Task: estimate the HSE06 result for Sr2P2S6 (P21/c).
Answer: calculated lowest direct bandgap 4.27 eV

Q: What does HSE06 give for RbLi6NbO6 (R-3m)?
A: The calculated lowest direct bandgap is 5.64 eV, the crystal density is 3.71 g cm⁻³ and the ΔE vs. competing phases is 1 meV/atom.

Q: What does r²SCAN give for K2TiSi3O9 (R3)?
A: The calculated lowest direct bandgap is 4.02 eV.

Q: What does HSE06 give for Ag2SiS3 (P21/c)?
A: The calculated lowest direct bandgap is 2.72 eV.

Q: What does HSE06 give for LuZnAsO (P4/nmm)?
A: The calculated lowest direct bandgap is 1.73 eV.

Task: estimate the HSE06 result for Ga5As3Te3 (Pmm2).
Answer: calculated lowest direct bandgap 0.25 eV

Q: What does r²SCAN give for trirutile magnesium bismuthate?
A: The calculated lowest direct bandgap is 0.10 eV.
Experiment gives it a band gap of 1.8 eV (powder, optical band gap).

Q: What does HSE06 give for AgMg2GaS4 (I-42m)?
A: The calculated lowest direct bandgap is 3.37 eV.

Task: estimate the r2SCAN+U result for kutnohorite CaMn(CO3)2.
Answer: calculated lowest direct bandgap 4.54 eV

Task: estimate the r2SCANh result for NaAu3O4 (P21/c).
Answer: calculated lowest direct bandgap 1.59 eV, crystal density 9.91 g cm⁻³ and ΔE vs. competing phases 11 meV/atom

Q: What does HSE06 give for CuHg2GaS4 (Cm)?
A: The calculated lowest direct bandgap is 0.69 eV, the crystal density is 5.92 g cm⁻³ and the ΔE vs. competing phases is 63 meV/atom.

Q: What does r2SCANh give for CaWO4 (I41/a)?
A: The calculated lowest direct bandgap is 5.53 eV, the calculated band gap including spin-orbit coupling is 5.49 eV, the crystal density is 6.16 g cm⁻³ and the ΔE vs. competing phases is -138 meV/atom.
As measured, it has a density of 6.1 g/cm³ (scheelite, single crystal).

Q: What does r2SCAN+rVV10 give for Cd5Te4S (P3m1)?
A: The calculated lowest direct bandgap is 0.74 eV.

Q: What does r²SCAN give for terbium stannate (Tb2Sn2O7) (Fd-3m) (remark: 4f levels left out)?
A: The calculated lowest direct bandgap is 3.61 eV.

Task: estimate the HSE06 result for Gd3SbO3 (C2/m).
Answer: calculated lowest direct bandgap 1.21 eV

Q: What does HSE06 give for Ca5Sn2As6 (Pbam)?
A: The calculated lowest direct bandgap is 0.90 eV.

Task: estimate the HSE06 result for Sr5Mn5O13 (P4/m).
Answer: calculated lowest direct bandgap 2.01 eV

Q: What does HSE06 give for Li2EuSiS4 (I-42m)?
A: The calculated lowest direct bandgap is 2.63 eV.

Task: estimate the r2SCAN0 result for La4Zn3O9 (Pnma).
Answer: calculated lowest direct bandgap 4.47 eV, crystal density 6.78 g cm⁻³ and ΔE vs. competing phases 54 meV/atom

Task: estimate the HSE06 result for MnTi3Se6 (R-3).
Answer: calculated lowest direct bandgap 0.90 eV

Task: estimate the HSE06 result for KYTe2 (R-3m).
Answer: calculated lowest direct bandgap 3.02 eV

Q: What does HSEsol give for ZnPo (F-43m)?
A: The calculated lowest direct bandgap is 0.45 eV, the crystal density is 7.36 g cm⁻³ and the ΔE vs. competing phases is -320 meV/atom.
In experiments on it, the density is 7.2 g/cm³ (sphalerite).

Q: What does r2SCAN+rVV10 give for Tl2Te2O5 (P21/c)?
A: The calculated lowest direct bandgap is 2.88 eV.

Task: estimate the HSE06 result for silver nitrate (AgNO3) (R3c).
Answer: calculated lowest direct bandgap 3.74 eV